With r²SCAN, we obtain for Al4C4Hf (space group No. 164) a density of 5.29 g cm⁻³, a ΔE vs. competing phases of 12 meV/atom, a cohesive energy (E_coh) of 6.09 eV per atom and a DOS(EF) of 0.12 per eV per atom. With a fit to the RPA's screening (on r2SCAN's bands), we obtain for CdHfN2 (space group No. 156) a screening parameter μ of 1.43 Å⁻¹. With r²SCAN, we obtain for C5HfZr4(110) (space group No. 139) a work function Φ of 4.07 eV. With r2SCAN+DMFT at 600 K with a fixed double counting, paramagnetic, with an assumed rate for phonons, we obtain for Mn6Ni16Si7 (space group No. 225) a DMFT-calculated specific electrical resistance at 600 K of 139 uOhm cm and a Seebeck coefficient S of the paramagnetic phase at T = 600 K from DMFT of 4 μV/K. With r²SCAN, we obtain for Cu2La2Tl (space group No. 127) a density of 8.24 g cm⁻³, a ΔE vs. competing phases of 20 meV/atom and a DOS(EF) of 0.69 per eV per atom. Calculations on AsSb3Te6 (space group No. 11) with r2SCAN+D4 with independent particles and HSE06's gap, where absorption reaches 1 per μm (remark: by direct transitions alone, 0.22 eV above the indirect gap) yield an absorption onset (α = 1 μm⁻¹) of 0.56 eV. With r2SCAN+rVV10, we obtain for Ag2ZnIn2S5 (space group C2221) a modulus of elasticity in shear of 16 GPa and an elastic modulus of 46 GPa. With Boltzmann equation in PET-OMat, on a structure that the potential relaxed and DFT didn't, we obtain for LaRbS2 (space group No. 166) (temperature: 300) a coherence (tunnelling) conductivity normalised to total κL at 300 K (BTE, MLIP force constants) of 3.16 %, a 4ph share of the total scattering rate of heat-carrying phonons at 300 K (phonon BTE with an ML potential) of 13.9 %, a phonon MFP at 50% of cumulative κL at 300 K from the Boltzmann transport equation with an MLIP of 18.3 nm, an a-axis lattice thermal conductivity at 300 K (BTE, machine-learned potential) of 3.10 W m-1 K-1, a bb component of the lattice thermal conductivity tensor at 300 K (BTE with MLIP force constants) of 3.10 W m-1 K-1 and a phonon thermal conductivity along the c axis at 300 K from the BTE with an ML potential of 1.60 W m-1 K-1. With r2SCAN+rVV10, we obtain for CaCu2SSiTe3 (space group No. 8) a mean atomic volume of 25.7 Å³ per atom. With r2SCAN+rVV10, we obtain for Cu2MgSnTe4 (space group I-42m) a density of 5.49 g cm⁻³, a ΔE vs. competing phases of 28 meV/atom and a cohesive energy (E_coh) of 3.30 eV per atom. With HSE, we obtain for Ag2BaSe4Si (space group No. 121) a computed bandgap of 1.20 eV. When Ag2BaSe4Si (I-42m) is measured, the band gap is 1.83 eV (tetragonal). Calculations on CaN6 (space group No. 70) with HSE yield a computed bandgap of 4.78 eV. With r²SCAN, we obtain for C14 Laves phase BaNa2 (space group No. 194) a resistivity ρ at 300 K of 37.5 uOhm cm. Calculations on Ca3O7Ti2(010) (space group No. 36) with r²SCAN (remark: perhaps lowered by a distortion) yield a γ_surf of 0.96 J/m2. Calculations on PtSe2 (space group No. 164) (temperature: 300, mass of: Pt, mass: 106.4) with Boltzmann equation in r2SCAN+rVV10, with Pt's mass set to 106.4 (remark: without scattering by electrons) yield an orientation-averaged phonon thermal conductivity at 300 K from the Boltzmann transport equation using r²SCAN and a modified mass for one element of 38.18 W m-1 K-1, a largest eigenvalue of κ_lat (r2SCAN, phonon BTE, T = 300 K, one element's mass altered) of 55.39 W m-1 K-1, a minimum over directions of the lattice thermal conductivity κl at 300 K from r2SCAN Boltzmann transport with mass substitution on one element of 3.77 W m-1 K-1, a κ_lat anisotropy ratio (max/min) at 300 K from the r2SCAN phonon BTE with mass substitution on a single element of 14.68, a r2SCAN BTE isotope-pure κph at T = 300 K, averaged over directions, with one element assigned a different mass of 41.19 W m-1 K-1 and a BTE-calculated LTC along the a axis at 300 K using r2SCAN with one element assigned a different mass of 55.39 W m-1 K-1. Calculations on Zr8C5 (space group R-3m) with r²SCAN yield an incompressibility of 159 GPa. Calculations on Cu2GeS2Se (space group No. 44) with HSE yield a computed bandgap of 0.69 eV. With harmonic phonons in HSE06 (with PBEsol+U's Born charges), we obtain for Ge2VO6 (space group P42/mnm) (element: Ge) a one-dimensional root-mean-square displacement of germanium at 0 K (HSE06) of 0.0321 Å and a one-dimensional root-mean-square displacement of germanium at 298 K (HSE06) of 0.05 Å. Calculations on C3V4 (space group No. 65) with r²SCAN yield a hyperbolic bandwidth of 0.00 eV, a CIELAB chroma of 6, a lightness L* of 79, an a* (redness/greenness) of -1, a CIELAB b* of 5.9 and a lowest plasma energy Ep over electric-field directions of 3.07 eV. With r²SCAN, we obtain for Fe4Ni3 (space group No. 2) a density of 8.39 g cm⁻³, a ΔE vs. competing phases of 29 meV/atom, a cohesive energy (E_coh) of 4.72 eV per atom and a DOS(EF) of 0.69 per eV per atom. Calculations on Ge2STe (space group No. 166) with r²SCAN yield a mean atomic volume of 23.0 Å³ per atom. Calculations on BaO3Te (space group No. 11) with HSE yield a computed bandgap of 3.89 eV. Experimentally, it has an optical gap of 3.8 eV (from a Tauc plot for direct transitions, at an unstated temperature, by diffuse reflectance, on a powder). Calculations on Hf2Ni3 (space group No. 139) with r2SCAN+rVV10 yield an intermediate-to-maximum principal plasma frequency ratio of 0.99, an integrated solar absorptance A_sol of an optically flat surface of 48 %, a visible light transmission (VLT) at 10 nm film thickness of 28 %, a plasmonic FOM (−Re ε/Im ε) at 633 nm of 0.00, a reflectance R at λ = 633 nm of 42 % and a ΔR between polarizations at 633 nm of 2 points. Calculations on BaCaSn2 (space group No. 63) with r²SCAN yield a modulus of elasticity in shear of 23 GPa and an elastic modulus of 57 GPa.